First-principles data

DFT-r2SCAN run on C₃Nb₂Ti (space group No. 164) finished: electronic DOS in a window of about ±0.2 eV centered on the Fermi energy = 0.324 states/eV per atom, Hill-averaged shear modulus GH = 209.4 GPa, aggregate Young's modulus Y (VRH) = 507.7 GPa, second-order elastic constant C11 = 570.3 GPa, second-order elastic constant C12 = 146.6 GPa, second-order elastic constant C13 = 168.2 GPa
DFT-PBEsol run on Mo₃Ni (space group No. 221) finished: electronic DOS in a window of about ±0.2 eV centered on the Fermi energy = 0.808 states/eV per atom, mean Fermi speed = 5.391 10⁵ m/s, Hill-averaged shear modulus GH = 86.85 GPa, aggregate Young's modulus Y (VRH) = 234.7 GPa, second-order elastic constant C11 = 314.4 GPa, second-order elastic constant C12 = 237.8 GPa
DFT-PBEsol run on hcp Re finished: electronic DOS in a window of about ±0.2 eV centered on the Fermi energy = 0.846 states/eV per atom, mean Fermi speed = 5.508 10⁵ m/s, Hill-averaged shear modulus GH = 184.6 GPa, aggregate Young's modulus Y (VRH) = 480.3 GPa, second-order elastic constant C11 = 657.3 GPa, second-order elastic constant C12 = 305.6 GPa [lab value: shear modulus = 180 GPa (polycrystal), Young's modulus = 460.91 GPa (hcp, annealed), C11 = 612.5 GPa (single crystal, 298 K), C12 = 270 GPa (single crystal, 298 K)]
MS2 run on rocksalt CTi (space group No. 225) finished: electronic DOS in a window of about ±0.2 eV centered on the Fermi energy = 0.131 states/eV per atom
AM05 run on SZr (space group No. 129), [100]–[001] shear strain: +6.75% finished: electronic DOS in a window of about ±0.2 eV centered on the Fermi energy = 0.649 states/eV per atom, strain energy = 8.725 meV atom⁻¹, shear stress σs = 2.508 GPa
DFT-PBEsol run on AlCuTi₂ (space group No. 139) finished: electronic DOS in a window of about ±0.2 eV centered on the Fermi energy = 1.162 states/eV per atom, mean Fermi speed = 3.224 10⁵ m/s, second-order elastic constant C11 = 165.1 GPa, second-order elastic constant C12 = 96.58 GPa, second-order elastic constant C13 = 117.1 GPa, second-order elastic constant C33 = 178.4 GPa
DFT-PBE run on rocksalt SSc (space group No. 225) finished: electronic DOS in a window of about ±0.2 eV centered on the Fermi energy = 0.543 states/eV per atom, mean Fermi speed = 7.136 10⁵ m/s, orientationally averaged unscreened plasma frequency = 6.511 eV, product of resistivity and electron mean free path, averaged over directions = 8.730 10⁻¹⁶ Ω m²
DFT (LDA) run on C₂HfVW (space group No. 160) finished: electronic DOS in a window of about ±0.2 eV centered on the Fermi energy = 0.322 states/eV per atom
DFT-PBE run on fcc Ir (space group No. 225), -1.5% biaxial strain parallel to (001) finished: electronic DOS in a window of about ±0.2 eV centered on the Fermi energy = 0.924 states/eV per atom, mean Fermi speed = 7.856 10⁵ m/s, orientationally averaged unscreened plasma frequency = 10.73 eV, intraband plasma energy for polarisation parallel to the basal plane = 10.65 eV, c-axis Drude plasma frequency = 10.88 eV, product of resistivity and electron mean free path, averaged over directions = 3.655 10⁻¹⁶ Ω m² [lab value: Ir (Fm-3m): product of resistivity and mean free path = 3.8 10⁻¹⁶ Ω m² (film, 295 K, by Fuchs' model, Fuchs-Sondheimer fit of resistivity against thickness)]
DFT-r2SCAN run on LiGaSb (space group P63mc), on the lattice of LiGaGe finished: electronic DOS in a window of about ±0.2 eV centered on the Fermi energy = 0.457 states/eV per atom
vdW-DF-cx run on L10 AlTi, P = 6 GPa finished: electronic DOS in a window of about ±0.2 eV centered on the Fermi energy = 0.880 states/eV per atom, mean Fermi speed = 3.758 10⁵ m/s, orientationally averaged unscreened plasma frequency = 5.061 eV, intraband plasma energy for polarisation parallel to the basal plane = 5.235 eV, c-axis Drude plasma frequency = 4.694 eV, product of resistivity and electron mean free path, averaged over directions = 8.370 10⁻¹⁶ Ω m²
WC run on Heusler LuNi2Sn (space group Fm-3m) finished: electronic DOS in a window of about ±0.2 eV centered on the Fermi energy = 0.641 states/eV per atom, mean Fermi speed = 4.008 10⁵ m/s
rev-vdW-DF2 run on RuSiV (space group No. 216) finished: electronic DOS in a window of about ±0.2 eV centered on the Fermi energy = 1.551 states/eV per atom, mean Fermi speed = 2.310 10⁵ m/s
DFT-r2SCAN run on Mo (space group No. 229), uniaxial strain ε = +3% along [111] finished: electronic DOS in a window of about ±0.2 eV centered on the Fermi energy = 0.567 states/eV per atom, mean Fermi speed = 8.402 10⁵ m/s, orientationally averaged unscreened plasma frequency = 8.542 eV, intraband plasma energy for polarisation parallel to the basal plane = 8.515 eV, c-axis Drude plasma frequency = 8.597 eV, product of resistivity and electron mean free path, averaged over directions = 6.337 10⁻¹⁶ Ω m² [lab value: Mo (Im-3m): product of resistivity and mean free path = 7.7 10⁻¹⁶ Ω m² (film, 295 K, by Fuchs' model, Fuchs-Sondheimer fit of resistivity against thickness); unstrained Mo (Im-3m): plasma energy = 5.78 eV (from infrared Drude fit, optical), plasma energy = 7.2 eV (295 K, Drude fit)]
r2SCAN+SOC run on N₄Nb₂TaTi (space group No. 99) finished: electronic DOS in a window of about ±0.2 eV centered on the Fermi energy = 0.432 states/eV per atom
DFT (LDA) run on shandite-type Ni3Sn2S2 (space group R-3m) finished: electronic DOS in a window of about ±0.2 eV centered on the Fermi energy = 0.489 states/eV per atom